Computed values

PBE predicts that AgNaO (space group I4/mmm, no. 139) (+2% uniaxial strain along [001]) has a strain energy of 1.142 meV/atom and a uniaxial tensile stress (negative in compression) of 1.122 GPa. r2SCAN+rVV10 predicts that ScCl3 (space group R-3) (+4.5% biaxial strain in the (0001) plane) has a lowest zone-center optical phonon frequency (negative if imaginary) of 76.98 1/cm. PET-OMAD-S (machine-learned potential) predicts that InB₃P₄ (space group P4̄3m, no. 215) has a volume per atom of 14.6 A^3/atom. Stillinger-Weber (force field) gives ZnCd3S4 (space group Cm) a volume per atom of 23.5 A^3/atom. revPBE gives MoTiAu₂O₆ (space group P4/mmm, no. 123) (remark: doubtful) a N(E) within ~0.2 eV of EF of 0.211 states/eV per atom. HSE06 predicts that Ti₂ScKO₆ (space group Amm2, no. 38) has a calculated direct gap Eg,dir of 4.641 eV. PBE gives Al₂In₄P₃As₃ (space group Pmm2, no. 25) (-1% biaxial strain in the (001) plane) a calculated E_gap of 0.45 eV. PET-MAD-S 1.6 (machine-learned potential) gives rock-salt InN (space group Fm-3m) a volume per atom of 12.6 A^3/atom. In experiments on InN (P63mc), the volume is 15.39 Å³/atom (diffraction). MACE-MPA-0 (machine-learned potential) gives HgInB₂C₂ (space group P3̄m1, no. 164) (remark: doubtful: it includes the strain energy of another functional's geometry) a ΔHf of 0.39 eV per atom. PBE predicts that NiPtV (space group Imm2, no. 44) has a volume per atom of 13.1 A^3/atom. PBE predicts that NaLaZr2O6 (space group P4/mmm) (remark: doubtful) has an orientationally averaged effective hole mass (harmonic average) of 1.475 m₀. MACE-MPA-0 (machine-learned potential) predicts that SnZnCdO₄ (space group Pmma, no. 51) has a bulk modulus B of 128 GPa.